First-principles data

CdInAlSe4 in I-4, tetragonal, using the MgInAlSe4 cell parameters
functional: RS-DDH
calculated direct band gap: 2.531 eV

TiAu4 in I4/m, +2.4% biaxial strain in the (110) plane
functional: mBEEF
mean atomic volume: 17 Å³ per atom

CmCo2 in Fd-3m, cubic, in the CmPt2 lattice
functional: PBEsol+SOC
density of states within about 0.2 eV of the Fermi energy: 1.558 states/eV per atom
maximum spin magnetic moment on a single atom: 6.193 μB
magnitude of the largest atomic orbital magnetic moment: 0.154 μB

Mg2TeS in P-4m2
functional: r²SCAN
mean atomic volume: 28 Å³ per atom

LaCoNiAs2 in I-4m2, tetragonal
functional: r²SCAN
remark: doubtful: it relaxed to a cell whose proportions differ from the given one's by over 8%
magnetization M: 0.4 Bohr magnetons per atom

K2NbAsO6 in Fm-3m, cubic
functional: vdW-DF3-opt1
mean atomic volume: 11 Å³ per atom

YFCl2 in C2/c, monoclinic
functional: HSE06+BSE
binding energy Eb of the lowest-energy direct exciton: 0.890 eV
E_opt (first bright exciton): 5.471 eV
real part of the complex refractive index at 589 nm with excitonic effects: 1.968

TaNi2In in Fm-3m, cubic
functional: DFT-LDA
calculated energy gap: 0.0 eV

TiPtSi in F-43m, cubic, external pressure of 12 GPa
functional: r²SCAN
lattice parameter a: 5.757 Å
density ρ: 9.435 g/cm^3
mean NN distance: 2.493 Å
minimum first-shell coordination distance d_min of Si: 2.493 Å
d_max from Si to its first coordination shell: 2.493 Å
relative volume variation: -5.679 %

Sc2HfCu in P4/mmm, tetragonal, uniaxial strain ε = -0.5% along [001]
functional: r²SCAN
mean atomic volume: 20 Å³ per atom

B1 PbS
functional: r2SCAN0
mean atomic volume: 26 Å³ per atom
experiment: volume 25.86 Å³/atom (120 K, diffraction)

ilmenite NiTiO3 in R-3, +4.5% uniaxial strain along [1-100], other dimensions held
functional: r2SCAN+rVV10
remark: not the ground state
maximum spin magnetic moment on a single atom: 1.667 μB
strain energy per atom: 21.16 meV per atom
uniaxial normal stress (compression negative): 14.65 GPa
experiment: unstrained NiTiO3 (trigonal, R-3): ordered moment 2.2 μB (for Ni, 4.2 K)

NiZnAl in P42/mmc
functional: GGA-PBEsol
frequency of the lowest Γ-point optical mode (negative values denote imaginary frequencies): 82.39 1/cm
e-ph resistivity at room temperature (I ∥ ab): 5.471 uOhm cm
ρph(300 K) along c: 10.35 uOhm cm
electron-phonon mass enhancement parameter λ: 0.241
conduction-electron mean free path at room temperature: 16.67 nm

MgZrO3 in R32, rhombohedral
functional: GGA-PBEsol
formation enthalpy: -3.1 eV per atom

HfVN2 in P-6
functional: GGA-PBEsol
mean atomic volume: 10 Å³ per atom

La2AgCuSi2 in P-6m2, hexagonal
functional: GGA-PBEsol
mean atomic volume: 22 Å³ per atom

Li4OBr2 in I4/mmm
functional: r2SCAN+D3(BJ)-ATM
static relative permittivity: 12

Sr4Ir4CdInSi2 in I4mm, tetragonal
functional: optB88-vdW
density of states within about 0.4 eV of the Fermi energy: 0.402 states/eV per atom

MoWRh6 in P-6m2, hexagonal
functional: TM
formation enthalpy: -0.3 eV per atom

Sr2Se3 in I4_1md, tetragonal, external pressure of 3 GPa
functional: PET-OMat-S (machine-learned potential)
mean atomic volume: 27 Å³ per atom

CdTi2C in R3m
functional: PET-OMat-S (machine-learned potential)
frequency of the lowest Γ-point optical mode (negative values denote imaginary frequencies): 77.00 1/cm

AlGaN2 in P3m1, trigonal, 1/1 superlattice
functional: PET-OMat-S+D3(BJ) (machine-learned potential)
mean atomic volume: 11 Å³ per atom

stannite Cu2ZnSiTe4 in I-42m, tetragonal
functional: PET-OMAD-S (machine-learned potential)
mean atomic volume: 26 Å³ per atom

RbKCdO2 in I4mm, tetragonal
functional: r²SCAN
mean atomic volume: 23 Å³ per atom